Computed values

formula & space group & case & theory & remark & result & expt. \\
\hline
CaSn$_2$ZnO$_4$ & P4mm & - & AM05 & doubtful: it includes the strain energy of another functional's geometry & energy of formation -1.6 eV per atom & - \\
Mg4GeSiO8 & P3m1 & - & DFT (r2SCAN) & - & mean electron mass 0.44 electron masses & - \\
TiTaGeSi$_3$ & C2 & - & DFT-PBEsol & - & density of states within about 0.2 eV of the Fermi level 0.259 states/eV per atom & - \\
Li$_5$TiNAs$_2$ & P4/mmm & - & DFT-PBEsol & - & density of states within about 0.2 eV of the Fermi level 0.153 states/eV per atom; shear modulus (Hill average) 52.45 GPa; Young's modulus (Hill average) 124.6 GPa; elastic constant C11 114.3 GPa; elastic constant C12 36.14 GPa; elastic constant C13 22.13 GPa & - \\
BaCu$_2$Se$_2$ & I4/mmm & - & WC & - & volume 21 Å³ per atom & volume 21.52 Å³/atom (diffraction) \\
HfGeO$_4$ & I-4m2 & - & GW (G0W0@PBE) & - & calculated band gap 4.4 eV & - \\
ZrSi$_2$N$_4$ & Pm & -2% uniaxial deformation along [100] & GFN1-xTB (tight binding) & - & volume 13 Å³ per atom & - \\
Li$_2$CO$_3$ & C2/m & - & DFT-PBEsol & doubtful & hole mass (harmonic mean over directions) 2.471 m_e & - \\
B2 PtAl & Pm-3m & - & rev-vdW-DF2 & - & volume 15 Å³ per atom & - \\
Cs$_2$SnBr$_3$I$_3$ & Fmm2 & +2.25% biaxial strain in (001), no Poisson relaxation & DFT-PBE & - & calculated band gap 0.7 eV & unstrained Cs2SnBr3I3 (cubic, Fm-3m): band gap 1.43 eV \\
CoRuSi$_4$ & I4$_1$/amd & - & PW91 & doubtful: it includes the strain energy of another functional's geometry & energy of formation -0.3 eV per atom & - \\
NaMoS3 & No. 221 & 6 GPa & DFT (LDA) & - & density of states within about 0.2 eV of the Fermi level 0.521 states/eV per atom & - \\
NaMgVO$_4$ & Cmcm & - & DFT-PBEsol & - & longest distance from V to its first shell of neighbours 1.751 Å & - \\
Bi$_2$O$_2$Se & I4/mmm & +1.5% uniaxial deformation along [001] & GW (G0W0@PBE) & - & calculated band gap 1.0 eV & - \\
Cu$_2$PtNi & P3m1 & - & SCAN & doubtful: it includes the strain energy of another functional's geometry & energy of formation 0.0 eV per atom & - \\
ordered Sn$_{0.25}$Si$_{0.75}$O$_2$ & Cmmm & - & DFT (r2SCAN) & - & calculated smallest direct gap 4.302 eV & - \\
K$_3$ZnCl$_5$ & I4/mcm & - & DFT (LDA) & - & hole mass (harmonic mean over directions) 2.442 m_e & - \\
ordered Mg$_{0.5}$Zn$_{0.5}$O & R-3m & (0001) biaxial strain, ε = -1.5% & rigid-ion Morse (force field) & - & lowest optical phonon at the zone centre (negative if imaginary) 207.1 cm⁻¹ & - \\
AuBr & P42/ncm & - & HSE06@PBE & - & calculated band gap 2.4 eV & - \\
ScGe$_2$SbSe$_5$ & P3m1 & +1.5% uniaxial deformation along [1-100] & DFT (LDA) & - & volume 23 Å³ per atom & - \\
HgMg2SeTe2 & P3m1 & +1.2% biaxial strain in the (0001) plane & PET-OMAD-S+D3(BJ) (machine-learned potential) & - & lowest optical phonon at the zone centre (negative if imaginary) 19.25 cm⁻¹ & - \\
h-BN & - & -2.4% uniaxial deformation along [1-100] & revPBE & doubtful: the cells may differ in a second way, such as a distortion that only some of them made, so their differences needn't come from the stated change & calculated smallest direct gap 3.665 eV & BN (hexagonal (h-BN), P63/mmc): smallest direct gap 6.45 eV (film, doped, 300 K, photocurrent excitation spectroscopy) \\
ScCu$_2$GaO$_4$ & C2/m & - & LDA+U & - & calculated smallest direct gap 1.970 eV & - \\
W2MoS6 & - & sheet, +1.2% uniaxial strain along a shortest lattice vector & PBE+rVV10L & - & electron affinity 4.0 eV & - \\
BeS$_2$ & Cccm & - & SCAN & - & hole mass (harmonic mean over directions) 0.281 m_e & - \\
AgMo$_3$ & P4/mmm & - & DFT-PBEsol & - & elastic constant C33 253.2 GPa; elastic constant C44 103.0 GPa; Drude plasma energy (mean over directions) 4.982 eV; Drude plasma energy (in the basal plane) 5.568 eV; resistivity times mean free path, ρλ (mean over directions) 8.709 10⁻¹⁶ Ω m²; resistivity times mean free path, ρλ (in the basal plane) 7.206 10⁻¹⁶ Ω m² & - \\
zinc blende InP & - & - & WC & - & calculated band gap 0.5 eV & band gap 1.35 eV (cubic (-43m)) \\
ordered Hf$_{0.25}$Zr$_{0.75}$S$_2$ & P-43m & - & SevenNet-l3i5 (machine-learned potential) & - & volume 21 Å³ per atom & - \\
TaVSi$_2$ & R-3m & - & revPBE & - & density of states at the Fermi level 0.758 states/eV per atom; mean Fermi velocity 4.322 10⁵ m/s & - \\
Y$_3$InC & Pm-3m & (110) biaxial strain, ε = +1.2% & TASK & - & calculated band gap 0.0 eV & - \\
Li16Ta2As8O & R-3 & - & MACE-MPA-0 (machine-learned potential) & - & elastic constant C44 22.47 GPa; Poisson's ratio (Hill average) 0.248; longitudinal speed of sound in a polycrystal 4.280 km/s; transverse speed of sound in a polycrystal 2.478 km/s; elastic Debye temperature 315.4 K & - \\
2H-CuGaO$_2$ & - & (11-20) biaxial strain, ε = +0.5% & DFT (LDA) & doubtful & hole mass (harmonic mean over directions) 2.995 m_e & - \\